At the DFT-LDA level, the calcium strontium tin oxide CaSrSn$_{2}$O$_{6}$ (P4/mmm) shows a formation energy of -2.49 eV per atom.

At the GGA-PBEsol level, Nb3WIr4Si4 (Pm) shows a volume of 14.5 Å³ per atom.

According to EAM (force field), FePtPdNi (R3m) (-2% biaxial strain in the (10-10) plane) has an energy relative to the unstrained cell of 8.135 meV/atom and a mean in-plane stress, positive in tension of -5.085 GPa.

According to TPSS, wurtzite InN (P63mc) has a lowest optical phonon at the zone centre (negative if imaginary) of 80.27 cm⁻¹.

According to rev-vdW-DF2, 3R-MoTe$_{2}$ (R3m) (at 1 GPa) has a computed band gap of 0.60 eV. Measurements on MoTe2 (2H) at ambient pressure find a band gap of 1.0 eV (approximate value).

At the GGA-PBE level, ordered Ge$_{0.4}$Si$_{0.6}$C (P3m1) (+1.5% biaxial strain in the (0001) plane) shows a volume of 11.5 Å³ per atom.

According to GGA-PBEsol, intermetallic AuIn$_{3}$ (P6$_{3}$/mmc) has a density of states within about 0.2 eV of the Fermi level of 0.386 states/eV per atom and an energy relative to the C2/m structure of 58.87 meV/atom.

At the r²SCAN+D4 level, tetragonal LaC$_{2}$ (I4/mmm) (at 4 GPa) shows a volume of 16.3 Å³ per atom. Experimentally, LaC2 (I4/mmm) at ambient pressure has a volume of 16.95 Å³/atom (diffraction).